DFT results

As measured, PbBi2O6 (P-31m) has an optical gap of 1.92 eV (PbSb2O6 type, diffuse reflectance). Calculations on trigonal PbBi2O6 (lead bismuth oxide) in P-31m with WC yield a theoretical bandgap of 0.7 eV. With DFT (r2SCAN), we obtain for Rh3Co4Ti in Pmm2 (remark: doubtful) a volume per atom of 13 Å^3/atom. With AK13, we obtain for rhombohedral ScAl3N4 (scandium aluminum nitride) in R3m a theoretical smallest direct gap of 4.090 eV. Experimentally, AgBiTe2 (P-3m1) has a volume of 29.89 Å³/atom (diffraction). With PET-OMAD-S (machine-learned potential), we obtain for rhombohedral AgBiTe2 (silver bismuth telluride) in R-3m (initial structure: P-3m1) a volume per atom of 28 Å^3/atom. With N12-SX, we obtain for cubic TlPbBr3 (thallium lead bromide) in Pm-3m a theoretical bandgap of 2.1 eV. With hybrid DFT (HSE06), we obtain for rhombohedral K2CdSnCl6 (potassium cadmium tin chloride) in R3 (using the K2CdSnBr6 cell parameters) a theoretical bandgap of 3.5 eV. Calculations on cubic CsH (cesium hydride) in Pm-3m (biaxial ε_∥ = +1%, (111) plane) with WC yield a harmonic average of the effective mass of holes over crystal directions of 0.413 m_0. With DFT (PBEsol), we obtain for tetragonal Sr2ZrSnO6 (strontium zirconium tin oxide) in P4/mmm a median ħω of optical transitions of 8.113 eV. Calculations on trigonal BaSr2Ti3O9 (barium strontium titanium oxide) in P-3m1 (biaxial ε_∥ = +2.4%, (0001) plane) with mBJ yield a harmonic average of the effective mass of holes over crystal directions of 1.469 m_0. With vdW-DF2, we obtain for MgLaYAl in P42/mmc a theoretical bandgap of 0.0 eV. Calculations on trigonal In2 Se1 Te1 in P3m1 (ordered, space group P3m1, 0% unlike pairs) with PET-MAD-S 1.6+D3(BJ) (machine-learned potential) yield an energy difference ΔE with respect to the P-6m2 arrangement having 33% dissimilar-atom pairs of 4.036 meV atom⁻¹. With HSE06+D3, we obtain for orthorhombic C2H6Cl5SeTa in Cmc21 (biaxial ε_∥ = -2%, (001) plane) a theoretical bandgap of 3.3 eV. Calculations on monoclinic Ca2IrInO6 (calcium iridium indium oxide) in C2/m with DFT (PBEsol) yield a volume per atom of 12 Å^3/atom. Calculations on gamma′-AlCo3 (biaxial ε_∥ = +1.5%, (001) plane) with DFT (PBEsol) yield a DOS near E_F (about ±0.2 eV) of 1.597 states/eV per atom, a mean magnitude of the group velocity on the Fermi surface of 1.585 10⁵ m/s, a spin polarisation of the electronic states near the Fermi level of -76.66 %, a maximum atom-resolved spin moment of 1.383 μB, a magnetocrystalline anisotropy energy (MAE, easy axis positive) of 0.023 meV atom⁻¹ and a magnetocrystalline anisotropy energy per unit volume (positive values favor an easy axis) of 0.334 MJ/m³. With DFT (r2SCAN), we obtain for Ni3PdPt4Pb4 in I4mm (-3% biaxial strain in the (100) plane) an a of 5.699 angstrom, a c of 12.94 angstrom, a theoretical density of 14.99 g cm⁻³, an avg. NN distance r_NN of 2.607 angstrom, a minimum first-shell distance around Pb of 2.621 angstrom and a longest Pb bond length in the first coordination shell of 3.048 angstrom. Calculations on a sheet of Ge2Bi2Se5 (+0.5% biaxial strain in its plane) with hybrid DFT (HSE06) yield a theoretical smallest direct gap of 1.151 eV, a harmonic average of the effective mass of holes over crystal directions of 1.008 m_0, a strain energy of 0.368 meV atom⁻¹ and a mean in-plane 2D stress (positive = tensile) of 0.830 N/m.